crystal & symmetry & method & remark & result & measured \\
\hline
Tl₂HgSnCl₄ & C2/m, No. 12 & DFT-HSE06 & - & calculated minimum vertical gap between the valence and conduction bands 2.53 eV; calculated band gap including spin-orbit coupling 1.94 eV; calculated spin-orbit-corrected direct band-gap energy 2.38 eV & - \\
Ag₂TiF₈ & P-3m1, No. 164 & DFT-HSE06 & - & calculated minimum vertical gap between the valence and conduction bands 2.78 eV & - \\
1T-TiSeS & P3m1, No. 156 & DFT-HSE06 & - & calculated minimum vertical gap between the valence and conduction bands 0.68 eV; calculated band gap including spin-orbit coupling 0.00 eV & - \\
GaAl₂SnSe₆ & C2/c, No. 15 & r2SCAN+rVV10 & - & calculated minimum vertical gap between the valence and conduction bands 0.31 eV; calculated band gap including spin-orbit coupling 0.15 eV & - \\
Cs₃YSb₂ & Ibam, No. 72 & DFT-HSE06 & - & calculated minimum vertical gap between the valence and conduction bands 1.42 eV; calculated band gap including spin-orbit coupling 1.39 eV; calculated spin-orbit-corrected direct band-gap energy 1.39 eV & - \\
C₃₀H₁₄CuF₈O₄ & P-1, No. 2 & DFT-HSE06 & - & calculated minimum vertical gap between the valence and conduction bands 3.77 eV & - \\
C₃₀H₁₆CuN₆O₂ & P-1, No. 2 & DFT-HSE06 & - & calculated minimum vertical gap between the valence and conduction bands 0.55 eV & - \\
YS₂ & P2₁/c, No. 14 & DFT-HSE06 & - & calculated minimum vertical gap between the valence and conduction bands 1.99 eV; calculated band gap including spin-orbit coupling 1.12 eV & - \\
Rb₂CuCr₄O₁₄·2H₂O & P-1, No. 2 & DFT-r2SCAN & - & calculated minimum vertical gap between the valence and conduction bands 1.52 eV & - \\
K6BrF5 & C2/m & DFT-HSE06 & - & calculated minimum vertical gap between the valence and conduction bands 6.54 eV; calculated band gap including spin-orbit coupling 6.43 eV; calculated spin-orbit-corrected direct band-gap energy 6.43 eV & - \\
cubic KCdF₃ & Pm-3m, No. 221 & DFT-HSE06 & - & calculated minimum vertical gap between the valence and conduction bands 7.07 eV; calculated band gap including spin-orbit coupling 5.10 eV & - \\
FeZrF₆ & Immm, No. 71 & GW (G₀W₀@r2SCAN) & - & calculated minimum vertical gap between the valence and conduction bands 4.90 eV; calculated band gap including spin-orbit coupling 4.86 eV; Z factor at the valence band edge 0.69; quasiparticle weight at the conduction band minimum 0.71 & - \\
KNa₂AlH₆ & R3, No. 146 & DFT-HSE06 & - & calculated minimum vertical gap between the valence and conduction bands 4.31 eV; calculated band gap including spin-orbit coupling 3.85 eV & - \\
PtS4F & P-1 & DFT-HSE06 & - & calculated minimum vertical gap between the valence and conduction bands 2.83 eV; calculated band gap including spin-orbit coupling 2.61 eV; calculated spin-orbit-corrected direct band-gap energy 2.81 eV & - \\
C12H13Cl3N4O & P-1 & DFT-HSE06 & - & calculated minimum vertical gap between the valence and conduction bands 2.81 eV; calculated band gap including spin-orbit coupling 2.60 eV & - \\
PdBrCl & P2₁/c, No. 14 & DFT-HSE06 & - & calculated minimum vertical gap between the valence and conduction bands 2.34 eV; calculated band gap including spin-orbit coupling 2.23 eV & - \\
K₂SrOsO₆ & I4/m, No. 87 & DFT-r2SCAN & - & calculated minimum vertical gap between the valence and conduction bands 1.32 eV; calculated band gap including spin-orbit coupling 1.27 eV & - \\
Tl₂ZnI₄ & P2₁, No. 4 & DFT-HSE06 & - & calculated minimum vertical gap between the valence and conduction bands 3.55 eV; calculated band gap including spin-orbit coupling 3.00 eV; calculated spin-orbit-corrected direct band-gap energy 3.06 eV & - \\
CaBi₂(O₂)(PO₄)₂ & Fdd2, No. 43 & DFT-HSE06 & - & calculated minimum vertical gap between the valence and conduction bands 3.10 eV; calculated band gap including spin-orbit coupling 2.56 eV; calculated spin-orbit-corrected direct band-gap energy 2.58 eV & - \\
PbMg(SO₄)₂ & C2/m, No. 12 & DFT-HSE06 & - & calculated minimum vertical gap between the valence and conduction bands 6.49 eV; calculated band gap including spin-orbit coupling 5.45 eV; calculated spin-orbit-corrected direct band-gap energy 5.61 eV & - \\
KBrF₆ & R-3m, No. 166 & DFT-HSE06 & - & calculated minimum vertical gap between the valence and conduction bands 5.04 eV; calculated band gap including spin-orbit coupling 4.79 eV; calculated spin-orbit-corrected direct band-gap energy 4.81 eV & - \\
K2RaU2O7 & I4/mmm & DFT-HSE06 & - & calculated minimum vertical gap between the valence and conduction bands 3.79 eV & - \\
chalcopyrite CuBSe₂ & - & DFT-HSE06 & - & calculated minimum vertical gap between the valence and conduction bands 2.39 eV; calculated band gap including spin-orbit coupling 2.36 eV & - \\
CaMg₂RuH₈ & P-3m1, No. 164 & DFT-HSE06 & - & calculated minimum vertical gap between the valence and conduction bands 4.52 eV; calculated band gap including spin-orbit coupling 3.67 eV & - \\
Cs₂NaVF₆ & C2/m, No. 12 & DFT-HSE06 & - & calculated minimum vertical gap between the valence and conduction bands 3.66 eV & - \\
CsHgAuSe₂ & Cmme, No. 67 & r2SCAN+rVV10 & - & calculated minimum vertical gap between the valence and conduction bands 1.77 eV; calculated band gap including spin-orbit coupling 1.53 eV & - \\
C₁₈H₁₂CuKN₂O₂ & P-1, No. 2 & r2SCAN+rVV10 & - & calculated minimum vertical gap between the valence and conduction bands 1.42 eV & - \\
sillimanite (Al2SiO5) & Pnma & DFT-HSE06 & - & calculated minimum vertical gap between the valence and conduction bands 7.23 eV; calculated band gap including spin-orbit coupling 7.07 eV & band gap 9.1 eV (single crystal, XPS valence edge plus core-level electron energy loss onset) \\
C₂₈H₂₂CuN₄O₆ & P-1, No. 2 & DFT-HSE06 & - & calculated minimum vertical gap between the valence and conduction bands 2.57 eV & - \\
T′-phase Pr₂CuO₄ & - & DFT-HSE06 & 4f levels left out & calculated minimum vertical gap between the valence and conduction bands 2.68 eV & - \\
Ni(BF4)2 & C2/c & DFT-HSE06 & - & calculated minimum vertical gap between the valence and conduction bands 6.48 eV & - \\
C₁₈H₁₄N₄O₂ & P-1, No. 2 & DFT-HSE06 & - & calculated minimum vertical gap between the valence and conduction bands 3.51 eV; calculated band gap including spin-orbit coupling 3.35 eV & - \\